DFT results

DFT-PBEsol predicts that Pb2HfNbO6 [P4/mmm] (+1.2% equibiaxial strain in (110)) has a cell length a of 4.071 Å, a length of lattice vector c of 8.256 Å, a theoretical density of 9.489 g/cm³, an average distance from each atom to its closest neighbor of 2.196 Å, a minimum first-shell coordination distance d_min of Nb of 2.030 Å and a distance from niobium to the furthest atom in its first coordination sphere of 2.036 Å. DFT-PBEsol predicts that ordered Ta0.5Nb0.5As0.5P0.5 [Imm2] has a cell length a of 3.346 Å, a lattice parameter b of 3.405 Å, a length of lattice vector c of 11.44 Å, a theoretical density of 9.675 g/cm³, an average distance from each atom to its closest neighbor of 2.538 Å and a minimum first-shell coordination distance d_min of P of 2.511 Å. DFT-PBEsol predicts that MoAs [I41md] has a cell length a of 3.328 Å, a length of lattice vector c of 11.49 Å, a theoretical density of 8.919 g/cm³ and an average distance from each atom to its closest neighbor of 2.537 Å. DFT-PBEsol gives InAlPSb [P3m1] (+0.75% biaxial strain in the (11-20) plane) a cell length a of 4.266 Å, a length of lattice vector c of 7.019 Å, a theoretical density of 4.449 g/cm³, an average distance from each atom to its closest neighbor of 2.499 Å, a minimum first-shell coordination distance d_min of Sb of 2.641 Å and a distance from antimony to the furthest atom in its first coordination sphere of 2.830 Å. PBE+D3(BJ) gives HfNBr [Pmmn] (at 4 GPa) a cell length a of 3.517 Å, a lattice parameter b of 4.076 Å, a length of lattice vector c of 8.035 Å, a theoretical density of 7.855 g/cm³, an average distance from each atom to its closest neighbor of 2.302 Å and a minimum first-shell coordination distance d_min of Hf of 2.106 Å. Experimentally, HfNBr (Pmmn) has a = 3.561, b = 4.117, c = 8.644 Å (diffraction, on the paper's own axes). DFT-PBEsol predicts that TaNbCN [P3m1] (+1.2% equibiaxial strain in (0001)) has a cell length a of 3.046 Å, a length of lattice vector c of 5.407 Å, a theoretical density of 11.46 g/cm³, an average distance from each atom to its closest neighbor of 2.208 Å, a minimum first-shell coordination distance d_min of Nb of 2.204 Å and a distance from niobium to the furthest atom in its first coordination sphere of 2.238 Å. DFT-PBEsol predicts that AlVO4 [P-421m] (at 8 GPa) has a cell length a of 4.493 Å, a length of lattice vector c of 5.447 Å, a theoretical density of 4.286 g/cm³, an average distance from each atom to its closest neighbor of 1.788 Å, a minimum first-shell coordination distance d_min of Al of 1.789 Å and a distance from aluminum to the furthest atom in its first coordination sphere of 1.789 Å. DFT-PBE predicts that W2CoPtP2 [Pmn21] (-0.5% equibiaxial strain in (001)) has a cell length a of 3.943 Å, a lattice parameter b of 5.793 Å, a length of lattice vector c of 7.070 Å, a theoretical density of 14.06 g/cm³, an average distance from each atom to its closest neighbor of 2.255 Å and a minimum first-shell coordination distance d_min of Co of 2.168 Å.